* Sc5Pt4Ga intermetallic (P4/mmm): PET-OMat-S (machine-learned potential) volume per atom 18.3 Å3/atom
* magnesium manganese tungsten oxide Mg2MnWO6 (P21/c), spins alternating (001) planes: PBEsol (remark: doubtful: the gap is so narrow that the bands may be crossed or inverted) calculated minimum direct energy gap 0.210 eV
* KAg2PCl6 (R3): SevenNet-0+D3(BJ) (machine-learned potential) (remark: doubtful: it relaxed to a cell whose proportions differ from the given one's by over 8%) wavenumber of the lowest-lying optical phonon at the Brillouin zone centre (negative if imaginary) 16.59 1/cm
* BaSCl (C2/m): WC volume per atom 28.5 Å3/atom
* WMoRu5Ir intermetallic (C2): r2SCAN DOS near E_F (about ±0.4 eV) 0.814 states/eV per atom, E − E(Amm2 ordering) 0.395 meV/atom
* LaZn2In (Cmcm): PET-OMat-S (machine-learned potential) E_f -0.44 eV/atom
* rubidium osmium sulfide Rb3OsS4 (I4/mmm): r2SCAN E_f -0.69 eV/atom
* In3Al5PAs7 (Pm): r2SCAN E_f -0.53 eV/atom
* manganese nickel molybdenum oxide Mn2NiMoO6 (R3): PBEsol (remark: doubtful) E_f -1.55 eV/atom
* Ga4BPAs4 (Imm2): HSE06 calculated electronic band gap 0.96 eV
* AuAg2Sn4 intermetallic (C2/m): WC DOS near E_F (about ±0.2 eV) 0.389 states/eV per atom
* Nb2AlC MAX phase (P63/mmc), +2.4% uniaxial strain along [11-20]: PBEsol+DMFT largest persistent d-electron local moment in the paramagnet 0.000 μ_B, maximum short-time (τ = 0) d-shell moment 1.696 μ_B, mass enhancement m*/m 1.082
* 3R-LaCuO2, -0.8% biaxial strain in the (10-10) plane: HSE06 calculated electronic band gap 3.80 eV
* aluminum gold boride AlAuB4 (P6/mmm), on the lattice of MgAuB4: LDA DOS near E_F (about ±0.2 eV) 0.143 states/eV per atom
* hafnium titanium platinum antimonide HfTi2Pt4Sb4 (Ama2): HSE12 calculated electronic band gap 1.54 eV
* Pb5STe4 (R-3m), +1.5% biaxial strain in the (11-20) plane: GFN1-xTB (tight binding) volume per atom 29.1 Å3/atom
* carbon disulfide (CS2) (Pbcn), at 6 GPa: EV93 (remark: doubtful) average electron effective mass 0.88 m_0
* TiMn4Mo5 intermetallic (P4/mmm): PET-OMat-S (machine-learned potential) Hill-averaged shear modulus G_H 61.99 GPa, VRH Young's modulus 167.7 GPa, elastic constant C11 253.0 GPa, elastic constant C12 164.5 GPa, elastic constant C13 153.3 GPa, elastic constant C33 256.1 GPa
* TaWIr6 intermetallic (P-6m2): PBEsol DOS near E_F (about ±0.2 eV) 0.466 states/eV per atom
* Al2B2N3As (Imm2): HSE06 calculated electronic band gap 2.05 eV
* cubic antiperovskite Ca3GeO (Pm-3m): HSE06 calculated electronic band gap 0.53 eV; vs experiment: Ca3GeO (Imma): band gap = 0.8 eV (powder, diffuse reflectance)
* Ru2AgCu3 intermetallic (Amm2): HISS calculated electronic band gap 0.00 eV
* C8H8I4 (P21/c), +1% uniaxial strain along [010]: LDA calculated minimum direct energy gap 2.448 eV
* gadolinium gallium antimonide GdGa2Sb (P4/mmm): r2SCAN+SOC DOS near E_F (about ±0.2 eV) 0.334 states/eV per atom, largest atomic spin magnetic moment 6.772 μ_B, maximum absolute local orbital moment 0.007 μ_B